Crystal & Symmetry & System & Method & Remark & Result & observed \\
\hline
GaAl$_{2}$As$_{3}$ (gallium aluminum arsenide) & I$\bar{4}$m2 & - & DFT (PBE) & - & electron effective mass m* 0.08 m0 & - \\
In$_{3}$Ga$_{2}$AlN$_{6}$ (indium gallium aluminum nitride) & Cm & - & GFN1-xTB (tight binding) & - & volume 14.8 Å3/atom & - \\
NaCl-type GaN & - & - & GFN1-xTB (tight binding) & - & volume 11.0 Å3/atom & GaN (P63mc): volume = 11.52 Å³/atom (diffraction) \\
CrGe2S3 & Immm & - & DFT (PBEsol) & - & DOS within ~0.2 eV of E$_{F}$ 0.262 states/eV per atom; degree of spin polarisation around E$_{F}$ 99.67 %; max. atomic spin moment m$_{s}$ 3.501 μB & - \\
MgPbZnS$_{3}$ (magnesium lead zinc sulfide) & Imm2 & - & rev-vdW-DF2 & - & orientationally averaged effective hole mass (harmonic average) 0.333 m0 & - \\
MgSnO$_{2}$ (magnesium tin oxide) & P4mm & under 6 GPa & r2SCAN+D3(BJ) & - & volume 14.8 Å3/atom & - \\
MnCr$_{2}$S$_{4}$ (manganese chromium sulfide) & C2/m & uniaxial [010] strain of +1.2% & PW91+U & - & max. atomic spin moment m$_{s}$ 4.349 μB & unstrained MnCr2S4 (Fd-3m): ordered moment = 4.7 μB (for Mn, at 4.2 K, by neutron diffraction) \\
ZrSe$_{2}$ (zirconium selenide) & P$\bar{3}$m1 & uniaxial [11$\bar{2}$0] strain of -1.5% & GFN1-xTB (tight binding) & doubtful: it relaxed to a cell whose proportions differ from the given one's by over 8%; without LO-TO splitting & highest optical phonon frequency at Γ 193 cm⁻¹ & - \\